{"formula": "HfTi2O6", "sg": "Pca21", "xc": "DFT-r2SCAN", "formation energy per atom [eV per atom]": -3.47}
{"formula": "Ni3Sn4Ti4(100) slab", "sg": "P-43m, cubic", "case": "another termination, nonmagnetic calculation", "xc": "DFT-r2SCAN", "specific surface energy [J/m²]": 1.39}
{"formula": "orthorhombic perovskite BaS3Zr", "experiment": "band gap 1.83 eV (distorted perovskite, powder, diffuse reflectance and transmittance)", "xc": "HSEsol", "computed energy gap [eV]": 1.70}
{"formula": "Li2Ni5MnO8", "sg": "Cmcm", "case": "element: Li", "xc": "r²SCAN+U", "computed electronic band gap of the fully Li-deintercalated structure [eV]": 0.61}
{"formula": "V4MnFe3", "sg": "Im-3m", "xc": "DFT-r2SCAN", "bulk modulus [GPa]": 113}
{"formula": "NiSi3", "sg": "R-3m, rhombohedral", "xc": "DFT-r2SCAN", "ρ [g/cm3]": 4.17, "ΔE vs. competing phases [meV/atom]": 200, "cohesive energy [eV per atom]": 4.73, "DOS at the Fermi level [per eV per atom]": 0.36}
{"formula": "AlBiNi2O6", "sg": "Pna2_1, orthorhombic", "xc": "r²SCAN+U+rVV10", "formation energy per atom [eV per atom]": -1.68}
{"formula": "CrLiO3", "sg": "R3c, rhombohedral", "xc": "DFT-r2SCAN", "formation energy per atom [eV per atom]": -1.97}
{"formula": "AuCaSb", "sg": "P6_3mc, hexagonal", "xc": "r²SCAN+rVV10", "formation energy per atom [eV per atom]": -0.91}
{"formula": "Mn2Au3", "sg": "I4/mmm", "xc": "DFT-r2SCAN", "E(lowest non-FM order) − E(FM) [meV per magnetic atom]": -90.3}
{"formula": "ordered Cs0.5K0.5P", "sg": "P2_12_12_1, orthorhombic", "xc": "r²SCAN+rVV10", "ρ [g/cm3]": 3.10, "ΔE vs. competing phases [meV/atom]": 22, "cohesive energy [eV per atom]": 2.75}
{"formula": "Co3FeNi4Si4", "sg": "P6_3/mmc, hexagonal", "xc": "DFT-r2SCAN", "stabilisation energy of spiral magnetic order with respect to the lowest-energy collinear order [meV per magnetic atom]": 0.0, "spin-spiral twist rate q [° per nm]": 0, "deviation from collinearity of the nearest mutually rotated spins in the spin spiral [°]": 0.00}